Q: What does r²SCAN give for In11Co5 (P2/m, no. 10)?
A: The volume is 19.9 Å³/atom.

Q: What does r²SCAN give for Al3B8 (Cmmm)?
A: The density is 2.81 g/cm³, the cohesive energy is 5.49 eV/atom and the states at Fermi level is 0.146 per eV per atom.

Q: What does r²SCAN give for the (111) face of Rb3As4OCl6F7 (P1, no. 1)?
A: The surface energy is 0.08 J/m2.

Q: What does Meep, on r2SCAN with the gap of HSE06 give for Pd6O3BrCl5 (I-4m2, no. 119)?
A: The wire-grid extinction ratio at 193 nm is 50.7 dB and the wire-grid transmittance at 193 nm is 28 %.

Task: estimate the r2SCAN+rVV10 result for LaTe2S (Cmcm, no. 63).
Answer: bulk modulus 48 GPa

Task: estimate the r²SCAN result for ScAu3O6 (P-1, no. 2).
Answer: volume 13.5 Å³/atom

Task: estimate the r²SCAN result for NaHg7 (P-6m2).
Answer: formation energy -0.11 eV/atom

Q: What does HSE06 give for HfAs2S2 (R-3m, no. 166)?
A: The calculated band gap is 0.10 eV.

Task: estimate the r2SCAN+rVV10 result for RuFeTe2Se2 (Pm, no. 6).
Answer: density 8.05 g/cm³, energy above competing phases 66 meV/atom and cohesive energy 3.99 eV/atom

Q: What does r²SCAN give for InNb6Mg (Pm-3, no. 200)?
A: The density is 7.81 g/cm³, the energy above competing phases is 148 meV/atom, the cohesive energy is 5.24 eV/atom and the states at Fermi level is 1.32 per eV per atom.

Q: What does HSE06 give for PdSeS (Cc, no. 9)?
A: The calculated least direct gap is 1.11 eV.
As measured, PdSeS (alloy, Pbca) has a band gap of 0.65 eV.

Task: estimate the r²SCAN result for Nb4EuSr2O8Te (P21/m, no. 11) (temperature: 300).
Answer: share of the heat-carrying phonons' scattering that is by four-phonon collisions at 300 K by the Boltzmann equation in r2SCAN 4.6 % and free path beyond which half of the heat is carried at 300 K by the Boltzmann equation in r2SCAN 19.6 nm